{"formula": "hexagonal LaZnGa", "sg": "P-6m2", "xc": "SevenNet-0 (machine-learned potential)", "E_f [eV per atom]": -0.56}
{"formula": "trigonal Na2CoGaO4", "sg": "P-3m1", "xc": "GGA-PBE", "E_f [eV per atom]": -1.55}
{"formula": "rhombohedral CsLiTaNbO6", "sg": "R3m", "xc": "MACE-MPA-0 (machine-learned potential)", "E_f [eV per atom]": -2.55}
{"formula": "tetragonal La2PbTiO6", "sg": "P4/mmm", "xc": "r²SCAN", "E_f [eV per atom]": -2.61}
{"formula": "tetragonal Sr2ZrHfO6", "sg": "P4mm", "xc": "SevenNet-0 (machine-learned potential)", "E_f [eV per atom]": -3.31}
{"formula": "trigonal ordered ReS1.25Se0.75", "sg": "P3m1", "xc": "optB88-vdW", "remark": "doubtful: it includes the strain energy of another functional's geometry", "E_f [eV per atom]": -0.30}
{"formula": "ThZn2", "sg": "P6/mmm", "xc": "PET-OMat-S (machine-learned potential)", "E_f [eV per atom]": -0.28}
{"formula": "hexagonal ZrCo3B2", "sg": "P6/mmm", "xc": "optB88-vdW", "remark": "doubtful: it includes the strain energy of another functional's geometry", "E_f [eV per atom]": -0.57}
{"formula": "cubic LiCuBi", "sg": "F-43m", "xc": "vdW-DF-cx", "E_f [eV per atom]": 0.11}
{"formula": "monoclinic K2Hg3Si2S8", "sg": "C2", "xc": "PET-OMat-S (machine-learned potential)", "E_f [eV per atom]": -0.68}
{"formula": "monoclinic Pb3SnTi2O9", "sg": "Cm", "xc": "MACE-MPA-0+D3(BJ) (machine-learned potential)", "E_f [eV per atom]": -2.22}
{"formula": "RbN2", "sg": "I4/mmm", "xc": "PBEsol+D3(BJ)", "E_f [eV per atom]": -0.27}
{"formula": "trigonal ZrMoN2", "sg": "P-3m1", "case": "62% unlike-species pairs, P-3m1 ordering", "xc": "optB88-vdW", "remark": "doubtful: it includes the strain energy of another functional's geometry", "E_f [eV per atom]": -1.08}
{"formula": "CoPtNi6Si4", "sg": "Pm", "xc": "GGA-PBE", "E_f [eV per atom]": -0.54}
{"formula": "trigonal GdLaO3", "sg": "P3m1", "xc": "LDA", "E_f [eV per atom]": -3.82}
{"formula": "cubic Mo2Co", "sg": "Fm-3m", "xc": "SevenNet-l3i5 (machine-learned potential)", "remark": "not the ground state", "E_f [eV per atom]": 0.58}
{"formula": "trigonal WTiSSe3", "sg": "P3m1", "xc": "PET-OMAD-S (machine-learned potential)", "remark": "doubtful: it includes the strain energy of another functional's geometry", "E_f [eV per atom]": -0.86}
{"formula": "orthorhombic Ca3PbSe4", "sg": "Pmmm", "xc": "GGA-PBEsol", "E_f [eV per atom]": -1.65}
{"formula": "tetragonal HfZr3Si4O4", "sg": "I4mm", "xc": "r²SCAN", "E_f [eV per atom]": -1.96}
{"formula": "trigonal ordered MoSe0.75Te1.25", "sg": "P3m1", "xc": "rev-vdW-DF2", "E_f [eV per atom]": -0.39}
{"formula": "tetragonal Na2Al2SiPb", "sg": "P4mm", "xc": "GGA-PBE", "E_f [eV per atom]": -0.04}
{"formula": "Au3Pd", "sg": "Pmmn", "xc": "GGA-PBE", "E_f [eV per atom]": -0.05, "lab value": "Au3Pd (alloy, Fm-3m): formation enthalpy = -32 kJ/mol (298 K, direct reaction calorimetry)"}
{"formula": "W8CoCuSi2", "sg": "P422", "xc": "revPBE", "remark": "doubtful: it includes the strain energy of another functional's geometry", "E_f [eV per atom]": 0.03}
{"formula": "tetragonal Ba2ZrSnO6", "sg": "P4/mmm", "xc": "GGA-PBE", "remark": "doubtful: it includes the strain energy of another functional's geometry", "E_f [eV per atom]": -2.68}